Computed values

formula; symmetry; system; theory; remark; E_f [eV per atom]; expt.
Sr5Re5Si6; Cm; -; PBEsol; -; 0.1; -
As2 In4 P1 Sb1; Pm, No. 6; -; MACE-MPA-0 (machine-learned potential); -; -0.2; -
C1 Si1; P-6m2, No. 187; -; LAK; doubtful: it includes the strain energy of another functional's geometry; 1.3; C1 Si1 (phase not stated): formation enthalpy = -67 kJ/mol (298 K)
Cd1 P2 Si1; P3m1, No. 156; -; rVV10; -; 0.0; Cd1 P2 Si1 (I-42d): formation enthalpy = -108.8 kJ/mol, or -0.2819 eV/atom
Ge1 S1 Se1; P3m1, No. 156; -; PBEsol; doubtful: it includes the strain energy of another functional's geometry; -0.2; -
C3 Ge2 Si4 Sn1; P3m1, No. 156; -; PBEsol; -; 0.0; -
ordered Hf0.5Ti0.5O2; C2/m, No. 12; C2/m-ordered, unlike-pair fraction 75%; MACE-MPA-0 (machine-learned potential); -; -3.5; HfTiO4 (orthorhombic alpha-PbO2 type, disordered, Pbcn): formation enthalpy = -2034 kJ/mol (powder, 298 K, oxide-melt solution calorimetry with tabulated oxide enthalpies)
S2 Se2 Sn1 V1; P3m1, No. 156; -; LDA; doubtful: it includes the strain energy of another functional's geometry; -0.5; -
Nb1 O4 V1; Pmma, No. 51; -; r2SCAN+D3(BJ)-ATM; doubtful: it includes the strain energy of another functional's geometry; -2.6; -
LiCoMnO3; P-1; -; PBE+U; -; -1.7; -
Cu2 Na2 Se1 Te1; P4mm, No. 99; -; WC; -; -0.5; -
Al2 Cu1 Rh1; P4/mmm, No. 123; -; MACE-MPA-0 (machine-learned potential); -; -0.7; -
La2 O6 Sc1 Y1; Amm2, No. 38; -; revPBE; -; -3.4; -
Ag5 Au3; Pm, No. 6; -; PBE; -; 0.0; -
YAgSn; P-62m; -; PBEsol; -; -0.7; -
Cd1 Mg2 S5 Zn2; R3m, No. 160; -; rSCAN; doubtful: it includes the strain energy of another functional's geometry; -1.2; -
Nb1 O4 Ti1; Imm2, No. 44; -; PBE; -; -2.8; -
Heusler MnCo2Si; -; -; PBE; doubtful: it includes the strain energy of another functional's geometry; -0.4; formation enthalpy = -169.6 kJ/mol, or -0.4394 eV/atom (powder, 298 K, high-temperature direct synthesis calorimetry)
S3 Se5 V2 W2; Pm, No. 6; -; optB88-vdW; doubtful: it includes the strain energy of another functional's geometry; -0.7; -
F1 Rb2 Te2 Y1; Cmmm, No. 65; -; PET-MAD-S 1.6 (machine-learned potential); -; -1.9; -
GaVC2; P3m1; -; PBE; doubtful; 0.5; -
Cd1 O3 Sn1; R32, No. 155; -; SevenNet-l3i5 (machine-learned potential); -; -1.4; -
Au1 Br6 Cs2 P1; P4/mmm, No. 123; -; WC; doubtful: it includes the strain energy of another functional's geometry; -1.1; -
InGa2AlSe6; Cm; -; PBEsol; -; -0.5; -
Nb1 O6 Pb2 Ti1; P4/mmm, No. 123; -; MACE-MPA-0 (machine-learned potential); -; -2.3; -
S7 Se1 V1 W3; P3m1, No. 156; -; LDA; doubtful: it includes the strain energy of another functional's geometry; -1.0; -
Bi3Se4; -; sheet; PBE; -; -0.3; -
Ba3 O9 Pb2 Ta1; P4/mmm, No. 123; -; SevenNet-l3i5 (machine-learned potential); -; -2.2; -
Ge3Si; R3m; -; SCAN; doubtful: it includes the strain energy of another functional's geometry; 0.0; -
YSc2Al2N5; R-3m; -; PBEsol; -; -1.6; -
ZrNiP; P-62m; -; PBE; -; -1.1; -
As1 Cd2 P1 Te6; P31m, No. 157; -; PBEsol+D3(BJ); doubtful: it includes the strain energy of another functional's geometry; 0.0; -